Simulation summary

When antifluorite Li2S in Fm-3m is calculated with PBE (remark: without LO-TO splitting), the highest Γ-point phonon frequency is 372 1/cm. When it is measured, the highest zone-centre phonon is 373 cm⁻¹ (powder, Raman spectroscopy).
When Ti3WAl2C2 in P3m1, no. 156 is calculated with r²SCAN (remark: without LO-TO splitting), the highest Γ-point phonon frequency is 681 1/cm.
When trigonal Mg3Sb2 (under uniaxial strain of +2% in the [11-20] direction) is calculated with PBEsol (remark: without LO-TO splitting), the highest Γ-point phonon frequency is 243 1/cm.
We ran revPBE on ordered In0.5Sc0.5N in P-4m2, no. 115 (remark: without LO-TO splitting) and found that its highest Γ-point phonon frequency is 559 1/cm.
We ran PBEsol on TiNbAlC in P-6m2, no. 187 (remark: without LO-TO splitting) and found that its highest Γ-point phonon frequency is 659 1/cm.
We ran LDA on KLaS2 in R-3m (remark: without LO-TO splitting) and found that its highest Γ-point phonon frequency is 246 1/cm.
When 3C-SiC (under uniaxial strain of +1.6% in the [110] direction) is calculated with PBEsol (remark: without LO-TO splitting), the highest Γ-point phonon frequency is 788 1/cm. Experiment gives unstrained SiC (3C (zinc blende), F-43m) a highest zone-centre phonon of 797.5 cm⁻¹ (292 K, FTIR reflectance).
We ran GFN1-xTB (tight binding) on C in Fd-3m, no. 227 (remark: without LO-TO splitting) and found that its highest Γ-point phonon frequency is 1320 1/cm. Experimentally, C (Fd-3m) has a highest zone-centre phonon of 1332 cm⁻¹ (diamond, single crystal, Raman).
When AlB2P2As in I-4m2, no. 119 is calculated with LDA (remark: without LO-TO splitting), the highest Γ-point phonon frequency is 707 1/cm.
We ran LDA on LiPdGa2 in Fm-3m (remark: without LO-TO splitting) and found that its highest Γ-point phonon frequency is 364 1/cm.
We ran PBEsol on In2AlNAs2 in I-4m2 (remark: without LO-TO splitting) and found that its highest Γ-point phonon frequency is 419 1/cm.
When rock-salt PbSe in Fm-3m, no. 225 (under biaxial strain of -1.5% in the (111) plane) is calculated with PBEsol (remark: without LO-TO splitting), the highest Γ-point phonon frequency is 60 1/cm. In the lab, unstrained PbSe (NaCl type, Fm-3m) shows a zone-centre TO phonon of 44 cm⁻¹ (77 K).
When RuCoAl2 in P4/mmm, no. 123 is calculated with PBEsol (remark: without LO-TO splitting), the highest Γ-point phonon frequency is 387 1/cm.
When B2 RuSi (under uniaxial strain of +1.5% in the [110] direction) is calculated with PET-OMAD-S (machine-learned potential) (remark: without LO-TO splitting), the highest Γ-point phonon frequency is 263 1/cm.
We ran PET-OMAD-S (machine-learned potential) on TiTaCN in P4/mmm, no. 123 (remark: without LO-TO splitting) and found that its highest Γ-point phonon frequency is 647 1/cm.
We ran PBEsol on ZrAg2Cd in Fm-3m, no. 225 (remark: without LO-TO splitting) and found that its highest Γ-point phonon frequency is 171 1/cm.
We ran PET-OMat-S (machine-learned potential) on WMoSi in F-43m, no. 216 (remark: without LO-TO splitting) and found that its highest Γ-point phonon frequency is 243 1/cm.
When AlBNAs in R3m, no. 160 (P = 6 GPa) is calculated with PBEsol (remark: without LO-TO splitting), the highest Γ-point phonon frequency is 900 1/cm.
We ran PBEsol on Mg3NF3 in Pm-3m (remark: without LO-TO splitting) and found that its highest Γ-point phonon frequency is 586 1/cm.
When BaCu2S2 in I4/mmm, no. 139 (under biaxial strain of +1.5% in the (001) plane) is calculated with PBEsol (remark: without LO-TO splitting), the highest Γ-point phonon frequency is 295 1/cm.
We ran PBEsol on TaMoW2 in P4/mmm, no. 123 (remark: without LO-TO splitting) and found that its highest Γ-point phonon frequency is 235 1/cm.
When AlB2-type YB2 (P = 4 GPa) is calculated with PET-OMAD-S (machine-learned potential) (remark: without LO-TO splitting), the highest Γ-point phonon frequency is 641 1/cm.
We ran PBEsol on rock-salt ScS (P = 7.5 GPa) (remark: without LO-TO splitting) and found that its highest Γ-point phonon frequency is 365 1/cm.
We ran PBEsol on NaBr in Cmcm, no. 63 (remark: without LO-TO splitting) and found that its highest Γ-point phonon frequency is 163 1/cm. When NaBr (Fm-3m) is measured, the highest zone-centre phonon is 135 cm⁻¹ (film, far-infrared transmission).
We ran PET-OMAD-S (machine-learned potential) on hcp Sc (remark: without LO-TO splitting) and found that its highest Γ-point phonon frequency is 194 1/cm. As measured, Sc (P63/mmc) has a highest zone-centre phonon of 230.5 cm⁻¹ (inelastic neutron scattering).
We ran PET-MAD-S 1.6 (machine-learned potential) on AlBP2 in R3m, no. 160 (ε = +1.6% along [0001], all other strain components zero) (remark: without LO-TO splitting) and found that its highest Γ-point phonon frequency is 690 1/cm.
When beta-Sn (biaxially strained by -2.4% in the (001) plane, cell otherwise fixed) is calculated with GFN1-xTB (tight binding) (remark: without LO-TO splitting), the highest Γ-point phonon frequency is 235 1/cm. As measured, unstrained Sn (beta-Sn, body-centred tetragonal, I41/amd) has a highest zone-centre phonon of 125.1 cm⁻¹ (300 K, Raman scattering).
When ScNi in Pm-3m, no. 221 is calculated with PET-OMAD-S (machine-learned potential) (remark: without LO-TO splitting), the highest Γ-point phonon frequency is 201 1/cm.
We ran PBEsol on rock-salt NbC in Fm-3m (remark: without LO-TO splitting) and found that its highest Γ-point phonon frequency is 542 1/cm. Experiment gives it a zone-centre TO phonon of 17 THz (zone-centre optical mode, TO and LO not distinguished).
We ran PBEsol on TiWPtCu in P4mm, no. 99 (remark: without LO-TO splitting) and found that its highest Γ-point phonon frequency is 262 1/cm.
When ordered ZnSe0.5Te0.5 in P-4m2, no. 115 (under uniaxial strain of +3% in the [001] direction) is calculated with PBEsol (remark: without LO-TO splitting), the highest Γ-point phonon frequency is 195 1/cm.
When γ-TiAl is calculated with PBEsol (remark: without LO-TO splitting), the highest Γ-point phonon frequency is 310 1/cm.